{"compound": "Li₃PO₂F₄", "space_group": "#40", "system": "compare: mixture", "method": "RPBE", "GGA-RPBE atomic volume [Å³ per atom]": 14.58, "formation energy computed using the RPBE functional [eV per atom]": -2.556}
{"compound": "FeCl₂·2H₂O", "space_group": "#71", "method": "HSE06+D3", "largest site-resolved magnetic moment [Bohr magnetons]": 3.40, "spontaneous magnetization [T]": 0.00, "ferromagnetic stabilization energy relative to the lowest competing magnetic order [meV per magnetic atom]": -50, "lab value": "FeH4(ClO)2 (C2/m): saturation moment per atom = 0.4722 μB (in a saturating field, 4 K, static-field magnetization)"}
{"compound": "Pd₂SbSe₃", "space_group": "#4", "method": "r2SCAN meta-GGA", "ΔH_f [eV per atom]": -0.34}
{"compound": "LiV₂Br₆", "space_group": "#149", "method": "r2SCAN+U", "volume per atom [Å³ per atom]": 24.4}